Computed values

When La2NiSb (Pnma) is calculated with HSE06, the V/N is 27.7 Å^3/atom.
As measured, unstrained AgGaP2Se6 (P-31c) has a = 6.375, c = 13.32 Å (diffraction). As measured, unstrained AgGaP2Se6 (β, trigonal) has a density of 5.05 g/cm³ (calculated from lattice parameters, X-ray density). We ran HSE06+D3 on AgGaP2Se6 (P-31c) (-0.5% (0001) biaxial strain) and found that its unit-cell parameter a is 6.339 angstrom, its unit-cell edge length c is 13.68 angstrom, its mass per unit volume is 4.974 g cm⁻³, its avg. NN distance r_NN is 2.297 angstrom, its smallest first-neighbour distance of selenium is 2.187 angstrom and its distance from Se to its farthest first-shell neighbor is 2.187 angstrom.
When Bi2SeO6 (Cmce) is calculated with MACE-MPA-0 (machine-learned potential), the V/N is 13.3 Å^3/atom.
We ran PBEsol+D3 on Rb2LiAuH6 (I4/mmm) (uniaxial strain ∥ [100]: -1%) (remark: doubtful) and found that its direction-averaged hole mass m_h (harmonic mean) is 0.820 m₀.
When TiCo3Al5 (Imm2) is calculated with r2SCAN, the D(E) averaged from about 0.2 eV below to about 0.2 eV above E_F is 0.529 states/eV per atom.
We ran MACE-MPA-0 (machine-learned potential) on V5CN4 (R-3m) and found that its formation energy from the elements is -0.92 eV per atom.
When SnPb5S2Se4 (C2/m) is calculated with PBEsol, the V/N is 27.1 Å^3/atom.
When HfPdAg (I4mm) (uniaxial strain ∥ [110]: +0.5%) is calculated with PBEsol, the V/N is 17.1 Å^3/atom.
We ran r2SCAN on Ge3Si4C3 (Cm) (at 16 GPa) and found that its mass per unit volume is 4.792 g cm⁻³, its avg. NN distance r_NN is 1.956 angstrom and its volume change is -11.14 %.
We ran LDA on C15H7Cl2N4O2 (P21/c) and found that its direction-averaged hole mass m_h (harmonic mean) is 1.267 m₀.
When NiPbH6 (R-3m) (under biaxial strain of +2.4% in the (10-10) plane, other dimensions fixed) is calculated with PBEsol, the calculated min. direct gap is 2.151 eV.
We ran DSH on MgVO3 (Cmcm) and found that its total magnetic moment per atom is 0.20 Bohr magnetons per atom.